Compound  Space group  Case  Theory  Remark  Computed bandgap energy [eV]  experiment
FeSeS  Pmn21  -  HSE06 hybrid DFT  -  1.77  -
copper platinum chloride (CuPtCl$_{4}$)  Pbam  -  HSE06 hybrid DFT  -  2.34  -
Ba$_{2}$RbGeO$_{4}$F  I4/mcm  -  G0W0 with spin-orbit coupling  -  6.57  -
Zn$_{4}$B$_{6}$O$_{13}$  I-43m  -  r2SCAN meta-GGA  -  4.07  band gap 5.82 eV (powder, absorption spectroscopy)
calcium gallium titanium nitride (CaGaTiN$_{3}$)  Cc  -  HSE06 hybrid DFT  -  4.04  -
CsMg3GeSb  P4/nmm  -  HSE06 hybrid DFT  -  1.00  -
LaTaO4  P21/c  -  HSE06 hybrid DFT  -  5.02  -
WZ AlAs  -  start: r²SCAN  GW (G0W0@r2SCAN)  -  2.77  AlAs (F-43m): band gap 2.17 eV (300 K, indirect)
HgCdC$_{2}$O$_{6}$  R-3  -  HSE06 hybrid DFT  -  3.35  -
hexagonal Sm₃CuGeS₇  No. 173  -  HSE06 hybrid DFT  4f levels left out  2.65  band gap 2.29 eV (hexagonal, approximate)
Mo$_{5}$TaHgY$_{9}$O$_{32}$  P2  -  HSE06 hybrid DFT  -  2.58  -
Ca2CdAs2  Cmc21  -  HSE06 hybrid DFT  -  1.55  band gap 1.0 eV (UV/vis absorption)
SbBrF2  P21  -  r2SCAN+D4  -  4.42  -
gallium aluminum oxide (Ga$_{3}$Al$_{5}$O$_{12}$)  Cm  -  HSE06 hybrid DFT  -  5.41  -
Zn(OH)2·H2O  P1  -  DD-r2SCANH with spin-orbit coupling  -  7.95  -
NiAg$_{2}$TeO$_{6}$  R3  -  r2SCAN+U  -  0.13  -
Ga$_{8}$Te$_{7}$Se$_{5}$  P1  -  DD-r2SCANH with spin-orbit coupling  -  1.53  -
lithium tantalum niobium oxide (Li$_{2}$TaNbO$_{4}$)  P-6m2  -  r2SCAN meta-GGA  -  1.69  -
ZrTeSe$_{2}$  Pnma  -  HSE06 hybrid DFT  -  0.62  -
intermetallic NaBaBi  P-62m  -  HSE06 hybrid DFT  -  0.90  -
zirconium molybdenum nitride (Zr$_{2}$MoN$_{4}$)  Pnma  -  HSE06 hybrid DFT  -  0.00  -
Cu$_{8}$Li$_{2}$B$_{19}$C$_{22}$N$_{19}$I$_{10}$  P1  -  HSE06 hybrid DFT  -  0.58  -
Al$_{2}$TeSe$_{4}$  I4/m  -  r2SCAN+rVV10  -  1.69  -
CdZnP4  C2221  -  HSEsol  -  0.22  -
IrSbAs  P2$_{1}$/c  -  HSE06 hybrid DFT  -  1.31  IrSbAs (phase not stated): band gap 0.4 eV (ceramic, approximate thermal gap, sintered sample, data up to 800 K, resistivity versus temperature)
barium ruthenium hydride (BaRu$_{2}$H$_{6}$)  P4$_{1}$2$_{1}$2  -  r2SCAN meta-GGA  -  0.73  -
lanthanum nickel phosphide (LaNiP)  P6$_{3}$/mmc  -  r2SCAN meta-GGA  -  0.00  -
beta-TaBiO$_{4}$  -  -  HSE06 hybrid DFT  -  4.27  band gap 2.77 eV (powder, UV-visible diffuse reflectance)
HgZn2AsI3  Pmm2  -  DD-r2SCANH with spin-orbit coupling  -  2.23  -
Co$_{4}$FeV$_{3}$Ti$_{2}$Li$_{3}$Ge$_{5}$  Imm2  -  HSE06 hybrid DFT  -  1.25  -
osarsite (OsAsS)  -  -  HSE06 hybrid DFT  -  1.85  band gap 1.3 eV (powder, 300 K, optical)
AgSc2AsTe2  R-3m  -  HSE06 hybrid DFT  -  0.00  -